Calculated properties

formula & symmetry & case & method & remark & result & lab value \\
\hline
ZrSc$_2$S$_3$ & P6$_3$/mmc, #194 & neutral missing S atom (next to 3 Sc and 3 Zr), cell size N$_{atoms}$ = 36 & HISS & - & density of states within about 0.4 eV of the Fermi level 0.357 states/eV per atom & - \\
(110) WNbTa$_4$ surface & P4/mmm, #123 & 9.2 Å slab & HSE06 & - & calculated band gap 0.0 eV & - \\
MgCaLiSiN$_3$ & C2/m, #12 & S-for-N substitution (4-fold site), sublattice concentration 1/12 & LDA & - & net spin moment of the cell 1.001 μB; largest spin moment on one atom 0.057 μB & - \\
AlZnZr$_2$ & - & (100) thin film, ~11 Å thick ({110} of the parent tetragonal lattice), outermost Al replaced by Ga & HSE06 & - & density of states within about 0.2 eV of the Fermi level 0.757 states/eV per atom & - \\
hexagonal InNi$_3$ & - & - & optB88-vdW & - & magnetic moment 0.1 μB/atom & - \\
YAgSe2 & P212121 & (001) surface, 20.4 Å film & optB88-vdW & doubtful: it includes the strain energy of another functional's geometry & surface energy 0.6 J/m2 & - \\
Ru2PtCuAl2 & Cmmm & (100) surface, 8.3 Å film & BLYP & - & surface energy 1.6 J/m2 & - \\
(11-20) CaSrNI surface & R-3m, #166 & 9.6 Å slab & HISS & - & calculated band gap 2.1 eV & - \\
CuAuSrGe$_2$ & I-4m2, #119 & - & mBEEF & - & density of states within about 0.2 eV of the Fermi level 0.311 states/eV per atom & - \\
BaRh2Zn2 & I4/mmm & (100) surface, 9.0 Å film & PBEsol & - & density of states within about 0.2 eV of the Fermi level 0.651 states/eV per atom & - \\
InTi$_2$Hf & P4/mmm, #123 & - & PBEsol & - & volume 19 Å³/atom & - \\
Hf2MoPt & P4/mmm & Zr substituting for Hf, 1 in 16 & PBEsol & - & density of states within about 0.4 eV of the Fermi level 0.643 states/eV per atom & - \\
TiCoNiZn & I-4m2 & (100) surface, 5.8 Å film & HSE06 & - & work function 4.2 eV & - \\
(110) Al$_2$Co$_3$Ti$_5$ surface & P4/mmm, #123 & 6.1 Å slab & r2SCAN & doubtful & surface energy 2.0 J/m2 & - \\
(001) NiPt$_2$ surface & I4$_1$/amd, #141 & 22.8 Å slab & r2SCAN & - & mean distance to the nearest neighbour 2.656 Å; distance between the film's outermost nuclei 21.20 Å; shortest distance between two atoms 2.619 Å & - \\
RhTaP & P31m, #157 & neutral missing P atom (3-fold site), 27-atom supercell, elemental reference states & HSE06 & doubtful: it includes the strain energy of another functional's geometry & formation energy 4.2 eV & - \\
Y$_8$As$_3$Te$_4$S & R-3m, #166 & Cl-for-Te substitution (site 2 of 2), Cl doping level: 25% & PBEsol & - & density of states within about 0.4 eV of the Fermi level 0.401 states/eV per atom & - \\
In$_2$Pd$_3$S$_2$ & R-3m, #166 & Se-for-S substitution, sublattice concentration 1/8 & AM05 & - & density of states within about 0.4 eV of the Fermi level 0.445 states/eV per atom & - \\
Ru$_2$ZrBa$_3$O$_9$ & P6$_3$/mmc, #194 & Bi-for-Ru substitution, sublattice concentration 1/4 & HSE06 & doubtful: the cell isn't fully relaxed & substitution energy 0.8 eV & - \\
(11-20) Al$_4$CdAs$_4$Se surface & R3m, #160 & 4.0 Å slab & N12-SX & - & ionization potential 6.0 eV & - \\
wolframite-type GaTaO4 & P2/c & Pd substituting for Ta, 1 in 4 & DD-r2SCANH & - & calculated widest gap near the Fermi level 2.028 eV; calculated gap between filled and empty levels 1.278 eV; net spin moment of the cell 1 μB; largest spin moment on one atom 0.349 μB & undoped GaTaO4 (P2/c): band gap 4.61 eV (powder, diffuse reflectance) \\
post-perovskite MgGeO$_3$ & Cmcm, #63 & Ti-for-Mg substitution, sublattice concentration 1/6 & r2SCAN & doubtful: the moment doesn't fit the electron count, so bands are partly filled on this k-mesh & net spin moment of the cell 1.72 μB; largest spin moment on one atom 1.236 μB & - \\
Y2CdSe4 & I41/amd & Sb substituting for Se, 1 in 16 & PBEsol & - & lattice constant a 8.211 Å; lattice constant c 11.76 Å; mean distance from the doped site to its 4 nearest neighbours 2.957 Å; change in volume per atom 1.208 % & - \\
beta-Sr$_2$SiO$_4$ & P2$_1$/c, #14 & Rb-for-Sr substitution (8-fold site), sublattice concentration 1/8 & PBEsol & - & net spin moment of the cell 1 μB; largest spin moment on one atom 0.165 μB & - \\
elpasolite-type FeLiK$_2$F$_6$ & - & Cl-for-F substitution, sublattice concentration 1/24 & PBEsol & - & substitution energy 2.5 eV & - \\
AuPd$_2$Ca$_3$ & Cmmm, #65 & neutral C interstitial, cell size N$_{atoms}$ = 24 & PBEsol & - & density of states within about 0.4 eV of the Fermi level 0.427 states/eV per atom & - \\
CuAg$_2$Co$_2$ & - & (001) thin film, thickness t ≈ 11 Å (ordered-cell indices), In substitution at the outermost Ag sites & r2SCAN & - & work function 4.3 eV & - \\
MgAg2GeO4 & I-4 & (100) surface, 7.5 Å film & PBEsol & - & surface energy 1.0 J/m2 & - \\
(110) ZnCoIr$_2$ surface & P4mm, #99 & 5.7 Å slab & HSEsol & - & work function 5.0 eV & - \\
hexagonal WSi$_2$ & P6$_2$22, #180 & Mg-for-W substitution, sublattice concentration 1/9 & rev-vdW-DF2 & doubtful: it includes the strain energy of another functional's geometry & substitution energy 2.1 eV & - \\
(010) GaCd$_2$CuS$_4$ surface & Cm, #8 & 7.8 Å slab & HSE03 & - & ionization potential 5.8 eV & - \\
gamma-MoC & P-6m2, #187 & P-for-C substitution, sublattice concentration 1/18 & BLYP & - & density of states within about 0.4 eV of the Fermi level 0.233 states/eV per atom & - \\